Calculated properties

According to HSE, a neutral Y-on-Pt antisite defect (5-fold site) in Ag1 Ge4 Pt3 Y2 in P-4m2 (30-atom cell) has a N(E) within ~0.4 eV of E<sub>F</sub> of 0.308 states/eV per atom.

At the SevenNet-0 (machine-learned potential) level, a neutral Sc vacancy (14-fold site) in Sc4PdGa3 in P4/mmm (32-atom cell, from the pure elements) (remark: doubtful: it relaxed to a cell whose proportions differ from the given one's by over 8%) shows a formation enthalpy of 1.7 eV.

According to Stillinger-Weber (force field), Hg1 S3 Te2 Zn4 in Cm (remark: without LO-TO splitting) has a maximum zone-center phonon frequency (no LO-TO splitting) of 446 cm^-1.

At the GGA-PBEsol level, CdS in Cmc21 shows a V/N of 25 Å3/atom. As measured, CdS (F-43m) has a volume of 24.81 Å³/atom (diffraction).